Calculated properties

r²SCAN+rVV10 predicts that RbCeCuSe3 (Cmcm) has a volume of 28 Å³ per atom. r2SCAN predicts that Cu2Zn(SO3)2·2H2O (P21/c) has a nearest neighbours (H–O) of 0.97 Å, a nearest neighbours (S–O) of 1.52 Å, a nearest neighbours (Zn–O) of 2.03 Å and a nearest neighbours (Cu–S) of 2.09 Å. r2SCAN gives Tm3Fe2Ge3 (Cmcm, orthorhombic) a volume of 19 Å³ per atom. r2SCAN gives IrPdSn2 (Pmc21, orthorhombic) an energy of formation of -0.4 eV per atom. r2SCAN gives Sr3RhRu2O9 (P-3m1, trigonal) a resistivity times mean free path along worst axis of 26.6 ×10⁻¹⁶ Ω m² and a spin polarisation of current of 29 %. r²SCAN+rVV10 gives FrNaAg2Po2 (P-3m1, trigonal) a mean Bader basin volume (Fr) of 46.1 Å³, a mean Bader basin volume (Na) of 9.4 Å³, a mean Bader basin volume (Ag) of 26.2 Å³ and a mean Bader basin volume (Po) of 44.5 Å³. r2SCAN gives ScNiZn2 (Cmcm, orthorhombic) a unscreened plasma energy of free electrons of 4.53 eV, a least unscreened plasma energy over polarisations of 3.24 eV, a lowest plasmon of 13.92 eV, a plasmonic quality −ε1/ε2 at 633 nm of 0.04, a sunlight absorbed by an opaque piece of 37 % and a daylight through a 10 nm film of 21 %. r²SCAN+rVV10 gives Gd6RhCl10 (P-1, triclinic) a net moment of 0.0 μB per atom. r2SCAN gives K3Ba2PaO6 (C2/m) an electrons per atom (filled shells, K 3p) of 6.0, a band centre from the valence band top (filled shells, K 3p) of -12.63 eV, an electrons per atom (filled shells, Ba 5p) of 5.9, a band centre from the valence band top (filled shells, Ba 5p) of -10.64 eV, an electrons per atom (filled shells, Pa 6d) of 1.7 and a band centre from the valence band top (filled shells, Pa 6d) of -2.00 eV. r2SCAN gives Pd8Sn2P (C2/m, monoclinic) a mean Bader basin volume (Pd) of 16.4 Å³, a mean Bader basin volume (Sn) of 15.8 Å³ and a mean Bader basin volume (P) of 12.3 Å³. In experiments on YVO4 (I41/a), the bulk modulus is 138 GPa (powder, high-pressure XRD). r2SCAN gives scheelite-type YVO4 (I41/a) a bulk modulus of 155 GPa. r²SCAN+rVV10 predicts that zirconium phosphite (P-3m1, trigonal) has a gap slope with pressure of -24.0 meV/GPa, a calculated gap slope with log volume of 0.57 eV, a calculated least direct gap slope with log volume of 0.57 eV and a hydrostatic bulk modulus of 23.8 GPa.